| Crystal | Space group | System | Functional | Remark | Result | experimental value |
|---|---|---|---|---|---|---|
| SbSO | #139 | - | r2SCAN+D3(BJ)-ATM | - | ΔH_f -0.8 eV/atom | - |
| HgZn2Te3 | #156 | - | Stillinger-Weber (force field) | - | arithmetic mean of the Voigt and Reuss shear moduli 18.12 GPa; VRH-averaged elastic modulus E 48.41 GPa; elastic tensor component C11 79.51 GPa; elastic tensor component C12 38.39 GPa; elastic tensor component C13 33.68 GPa; elastic tensor component C33 72.94 GPa | - |
| Ag2Tl2S3Se | #5 | - | PET-MAD-S 1.6 (machine-learned potential) | - | mean atomic volume 26 Å³/atom | - |
| Cs2SrCdCl6 | Fm-3m | +1.6% biaxial strain in the (110) plane, other dimensions held | HSE06 | - | theoretical bandgap energy 5.4 eV | - |
| LiCuGa2Se4 | #82 | [110] axis strained uniaxially by -0.75% | PBEsol | doubtful | relative permittivity ε_r (electronic contribution, averaged over directions) 8.440; n_∞ (orientational average) 2.905 | - |
| Rb2SeBr4 | #139 | biaxial ε_∥ = +2%, (110) plane | BLYP | - | ΔE vs. the undeformed cell 1.191 meV per atom; mean biaxial stress (tension positive) 0.230 GPa | - |
| InAlS2 | C2 | - | PBEsol | - | bulk modulus K 9 GPa | - |
| Zr2RuCo3 | R-3m | - | MACE-MPA-0 (machine-learned potential) | - | bulk modulus K 172 GPa | - |
| BaPbBO3Br | #143 | - | HSE06 | - | theoretical bandgap energy 5.2 eV | - |
| plumbic oxide | #58 | at 1.5 gigapascals | PBEsol | doubtful: the cell may not be fully relaxed; without LO-TO splitting | highest optical phonon frequency at Γ 627 1/cm | PbO2 (P42/mnm) at ambient pressure: highest zone-centre phonon 653 cm⁻¹ (Raman) |
| trigonal potassium hexahydridosilicate | - | - | rMS-RPBEl | - | direction-averaged hole mass m_h (harmonic mean) 1.322 m_0 | - |
| KNa2Au3SbP | R3m | +0.8% biaxial strain in the (0001) plane | PBEsol | doubtful: the gap is so narrow that the bands may be crossed or inverted | theoretical minimum vertical band gap 0.389 eV | - |